Compound  Symmetry  Case  lab value  Functional  Remark  Result
InSb₂Se  R3m, No. 160  sheet, 2 ML  -  DFT-r2SCAN  -  electronic DOS in a window of about ±0.2 eV centered on the Fermi energy 0.358 states/eV per atom
Al₅Cu₄Ni(101) surface  P4/mmm, No. 123  film 11.6 angstroms in thickness  -  mBEEF  -  workfunction 4.55 eV
PtY₂Si(001) surface  P2₁/m, No. 11  film 21.9 angstroms in thickness  -  DFT-PBEsol  -  workfunction 2.44 eV
CoRh₄Ir₅  P4/mmm, No. 123  -  -  DFT-r2SCAN  doubtful  bulk elastic modulus 316 GPa
TaP  I41md  Sc substituting for Ta, 1 in 18  -  DFT-r2SCAN  doubtful  energy of substitution -0.01 eV
Ti4GaAlN2  P-6m2  (11-20) surface, 4.5 Å film  -  DFT (LDA)  -  electronic DOS in a window of about ±0.2 eV centered on the Fermi energy 0.593 states/eV per atom
SnNi₃(001) surface  Pmmn, No. 59  film 4.5 angstroms in thickness  -  DFT-r2SCAN  -  surface energy 1.42 J/m^2
NbW3Mo2  Imma  (110) surface, 6.1 Å film  -  rev-vdW-DF2  -  workfunction 3.99 eV
AgPtY(010) surface  Cmcm, No. 63  film 9.5 angstroms in thickness  -  rev-vdW-DF2  -  workfunction 2.91 eV
Sr2CoGe2O7  P-421m  -  ordered moment 2.81 μB (for Co, 2.5 K, neutron powder diffraction)  DFT-r2SCAN  -  largest atomic spin magnetic moment 2.530 Bohr magnetons
Au₃V(100) surface  P4/nmm, No. 129  film 6.2 angstroms in thickness  -  DFT-PBEsol  -  surface energy 1.39 J/m^2
nevskite (BiSe)  -  Nb substitutional on Bi (NbBi) (site 1 of 3), 1-in-18 replacement  -  r2SCAN+rVV10  -  total spin moment per cell 2.025 Bohr magnetons; largest atomic spin magnetic moment 1.466 Bohr magnetons
Pd₂PtZr  P4/mmm, No. 123  neutral Pt vacancy (VPt), supercell of 32 atoms  -  r2SCAN+SOC  doubtful: the average over energy may be far from the value at the Fermi level itself, and can even change the other way  electronic DOS in a window of about ±0.4 eV centered on the Fermi energy 0.447 states/eV per atom
AgLiNi₄Zr₄  P4/m, No. 83  -  -  optPBE-vdW  -  electronic DOS in a window of about ±0.4 eV centered on the Fermi energy 0.789 states/eV per atom; energy of mixing ΔE_mix (reference states: Zr₂Ni₂Ag and Zr₂Ni₂Li, both in space group P4/mbm) -4.540 meV/atom
Ni₁₂Sc₂P₇  P6̄, No. 174  neutral P vacancy (VP) (3-fold site), supercell of 42 atoms  -  DFT-r2SCAN  -  electronic DOS in a window of about ±0.4 eV centered on the Fermi energy 0.539 states/eV per atom
In₄GeS₃(100) surface  Pmmn, No. 59  film 8.3 angstroms in thickness  -  r2SCAN+rVV10  -  surface energy 0.51 J/m^2